First-principles data

RbPb2Br5 [I4/mcm], on the r2SCAN+rVV10 structure by G₀W₀@r2SCAN → computed E_gap 4.8 eV [experiment: optical gap 3.47 eV (polarized optical absorption edge)]
magnesite (MgCO3) [R-3c] by B3LYP → ΔEf -2.2 eV atom⁻¹ [experiment: formation enthalpy -1095.8 kJ/mol (298 K)]
NaSmP2S6 [P21/c] by r2SCAN-L → V/N 22 Å^3/atom [experiment: volume 21.80 Å³/atom (diffraction)]
terbium vanadate (TbVO4) [I41/amd] by r2SCAN+D4 → unit-cell parameter a 7.138 Å, lattice parameter c 6.283 Å [experiment: a = 7.177, c = 6.326 Å (powder)]
BeAl6O10 [P21/c] by revPBE → computed minimum direct band gap 5.13 eV
Tl2TeI6 [P21/c], on the r2SCAN+rVV10 structure by CAM-B3LYP → computed E_gap 4.3 eV [experiment: optical gap 1.47 eV (optical)]
dicalcium nitride (Ca2N) [R-3m] by optB86b-vdW → unit-cell parameter a 3.569 Å, lattice parameter c 18.969 Å [experiment: a = 3.62 Å]
Ti2GeC MAX phase by revTPSS → ΔEf -0.9 eV atom⁻¹
Cs2Cd3Te4 [Ibam] by r2SCAN+rVV10 → unit-cell parameter a 6.716 Å, cell length b 13.124 Å, lattice parameter c 15.493 Å [experiment: a = 6.667, b = 13.01, c = 15.39 Å (diffraction, on the paper's own axes)]
antifluorite potassium selenide [Fm-3m] by HSE06 → ΔEf -1.2 eV atom⁻¹ [experiment: formation enthalpy -394 kJ/mol (298 K, thermochemical tables)]
rutile MnF2 [P42/mnm] by PBE0 (remark: the highest polar mode's) → Γ-point TO mode frequency 344 cm^-1
β-iron(II) selenide [P4/nmm] by PBE0 → Debye temperature θD 152 K [experiment: Debye temperature 223 K (in the orthorhombic phase below about 90 K, from the low-temperature heat capacity, on a single crystal)]
rhombohedral Bi2Te3 [R-3m] by r2SCAN+rVV10 (remark: the highest of several in any direction) → LO(Γ) frequency 144 cm^-1
ferroelectric LiTaO3 [R3c] by HSE06 → computed minimum direct band gap 5.46 eV [experiment: smallest direct gap 4.9 eV (298 K)]
α-silver gallium oxide by SCAN → V/N 12 Å^3/atom [experiment: AgGaO2 (Pna21): volume 13.59 Å³/atom (293 K, diffraction)]
yttrium lithium fluoride (LiYF4) [I41/a] by BLYP → ΔEf -3.9 eV atom⁻¹
ZnAs [Pbca] by SCAN → V/N 19 Å^3/atom [experiment: volume 19.49 Å³/atom (300 K, diffraction)]
europium trifluoride (EuF3) [Pnma] by vdW-DF2 → ΔEf -4.0 eV atom⁻¹ [experiment: formation enthalpy -1620 kJ/mol (orthorhombic)]
rock-salt quicklime [Fm-3m] by r2SCANh → ΔEf -3.2 eV atom⁻¹ [experiment: formation enthalpy -151.7 kcal/mol (rock salt)]
CdI2-type titanium dichloride by BLYP (remark: it relaxed far from the starting structure) → unit-cell parameter a 3.669 Å, lattice parameter c 11.367 Å [experiment: a = 3.561, c = 5.875 Å]
zinc-blende aluminum arsenide by LDA → V/N 22 Å^3/atom [experiment: volume 22.67 Å³/atom (diffraction)]
NaAl11O17 [P63/mmc] by r2SCANh → V/N 10 Å^3/atom [experiment: volume 10.53 Å³/atom (diffraction)]
α-PbAlO(BO3) by r2SCAN, Reuss's bound, as under hydrostatic pressure → incompressibility 77 GPa
skutterudite EuOs4Sb12 by B3LYP → unit-cell parameter a 9.480 Å [experiment: a = 9.319 Å (filled skutterudite)]
B4C [Cm], on the r2SCAN structure by AFQMC → energy of cohesion 6.43 eV atom⁻¹ [experiment: B4C (rhombohedral, R-3m): cohesive energy 6.36 eV per atom (atomization energy from thermochemical data at 298 K)]
YBCO (Ba2YCu3O7) by vdW-DF-cx → elastic tensor component C33 175 GPa, elastic tensor component C44 55.4 GPa, elastic tensor component C66 89.7 GPa
LaPdBi [F-43m] by r2SCAN0 → computed E_gap 1.1 eV [experiment: band gap 0.05 eV (polycrystal, Arrhenius slope of high-temperature resistivity)]
C40 VSi2 [P6422] by RPBE → spin contribution to the V magnetic moment 0.00 Bohr magnetons
NbAu2 [P6/mmm] by r²SCAN → ΔEf -0.2 eV atom⁻¹
zirconium dodecaboride (ZrB12) [Fm-3m] by r2SCAN0 → modulus of elasticity in shear (isotropic) 215 GPa, aggregate Young's modulus 500 GPa, isotropic Poisson ratio ν 0.165, elastic tensor component C11 443 GPa, elastic tensor component C12 152 GPa, elastic tensor component C13 152 GPa [experiment: C11 443 GPa (low-temperature measurement), C12 129 GPa (low-temperature measurement)]
potassium ferrite (KFeO2) [Pbca] by PBEsol → ΔEf -1.5 eV atom⁻¹ [experiment: formation enthalpy -691 kJ/mol (298 K, thermochemical tables)]
fluorite-type strontium chloride by B3LYP → elastic tensor component C33 67.6 GPa, elastic tensor component C44 8.4 GPa, elastic tensor component C66 8.4 GPa [experiment: C44 9.72 GPa]